Formula  Space group  System  experiment  Method  Remark  Result
rutile GeO2  -  N incorporated on the O sublattice (N_{O}), 1/16 substitution  -  vdW-DF-cx  doubtful: it includes the strain energy of another functional's geometry  ΔE_sub 3.89 eV
InSn3  I4/mmm  -  -  PET-OMAD-S (machine-learned potential)  -  volume 26.1 Å³/atom
GaAlO3  R-3  (0001) surface, 17.9 Å film  -  HSE06@PBE  -  ionization potential (IP) 7.87 eV
Ba2CoNiO5  P4/mmm  -  -  PBE  -  magnetization M 0.49 Bohr magnetons per atom
ScV2N2Br  P-6m2  -  -  LDA  -  density of states N(E) averaged over approximately EF ± 0.4 eV 0.777 states/eV per atom
C  -  P substituting for C in a sheet, 1.39% P  -  PBE  doubtful  work function 4.17 eV
CaGeSi  R3m  -  -  r2SCAN  -  ΔEf -0.48 eV/atom
zinc-blende GaP  F-43m  (110) surface, 5.8 Å film  surface energy 0.94 J/m² ((110) face, fracture energy, fracture experiments)  PBEsol  -  surface energy per unit area 0.94 J/m²
BaGa4Se7  Pc  -  a = 7.625, b = 6.511, c = 14.702 Å (X-ray diffraction, on the paper's own axes)  PBEsol  -  lattice parameter along the a axis 7.643 Å; lattice parameter b 6.522 Å; lattice parameter c 14.70 Å; β (conventional cell) 121.1 degrees
B2 RuGa  Pm-3m  neutral Ga-site vacancy (V_{Ga}), 32-atom host supercell  -  PBE  -  density of states N(E) averaged over approximately EF ± 0.4 eV 0.954 states/eV per atom
ZrSiC2  P63mc  -  -  optB88-vdW  doubtful: it includes the strain energy of another functional's geometry  ΔEf -0.09 eV/atom
NbSe2  P63/mmc  two-dimensional crystal, 4-layer-thick film  -  r2SCAN  -  density of states N(E) averaged over approximately EF ± 0.2 eV 0.667 states/eV per atom